{"formula": "ordered Mg0.4Cd0.6Se0.2Te0.8", "sg": "Cm", "case": "+3% axial strain in the [010] direction", "xc": "DFT-PBE", "lattice constant a [Å]": 23.82, "lattice constant b [Å]": 4.728, "lattice constant c [Å]": 6.310, "density [g/cm³]": 4.726, "mean distance to the nearest neighbour [Å]": 2.770, "shortest distance from Cd to its first shell of neighbours [Å]": 2.713}
{"formula": "Pb2BiTaO6", "sg": "Amm2", "case": "(001) biaxial strain, ε = -1%", "xc": "HSE06@PBE", "remark": "doubtful: the step to a band edge, which was taken from another method's bands, may not hold here", "calculated band gap [eV]": 2.24}
{"formula": "Mg3Zn2CdS3Se3", "sg": "P31m", "case": "uniaxial [0001] strain of +2.4%, laterally clamped", "xc": "PBEsol+U", "mean electron effective mass [electron masses]": 0.16}
{"formula": "TaWN2", "sg": "Pmm2", "xc": "DFT-PBEsol", "density of states within about 0.2 eV of the Fermi level [states/eV per atom]": 0.399, "mean Fermi velocity [10⁵ m/s]": 5.077}
{"formula": "wurtzite beryllia", "case": "(0001) biaxial strain, ε = +2.4%", "xc": "SevenNet-l3i5+D3(BJ) (machine-learned potential)", "volume [Å³ per atom]": 7.1, "experiment": "unstrained BeO (P63mc): volume = 6.90 Å³/atom (diffraction)"}
{"formula": "Hg2GeSe4", "sg": "Fmm2", "xc": "DFT-r2SCAN", "remark": "doubtful: it includes the strain energy of another functional's geometry", "energy relative to the I-4 order [meV/atom]": 6.490}
{"formula": "Lu3NiGa5", "sg": "P-62m", "case": "-0.5% axial strain in the [0001] direction", "xc": "DFT-PBE", "density of states within about 0.2 eV of the Fermi level [states/eV per atom]": 0.276, "energy relative to the unstrained cell [meV/atom]": 0.259, "uniaxial stress, positive in tension [GPa]": -0.727}
{"formula": "stannic oxide (SnO2)", "sg": "P63mc", "xc": "PBE+D3(BJ)", "remark": "without LO-TO splitting", "highest zone-center phonon frequency [cm⁻¹]": 538, "experiment": "SnO2 (P42/mnm): highest zone-centre phonon = 781 cm⁻¹ (Raman)"}
{"formula": "KFeSe2", "sg": "C2/c", "xc": "DFT-PBE", "remark": "not the ground state", "net magnetic moment [μB per atom]": 0.73}
{"formula": "KHgCl3", "sg": "Pm-3m", "xc": "WC", "remark": "doubtful", "density of states within about 0.2 eV of the Fermi level [states/eV per atom]": 0.090}
{"formula": "MnAl4", "sg": "Im-3m", "xc": "DFT-PBEsol", "density of states within about 0.4 eV of the Fermi level [states/eV per atom]": 0.466, "largest spin moment on one atom [μB]": 0.881}
{"formula": "ZrReS2Te2", "sg": "P-6m2", "case": "1 GPa", "xc": "rev-vdW-DF2", "volume [Å³ per atom]": 22.1}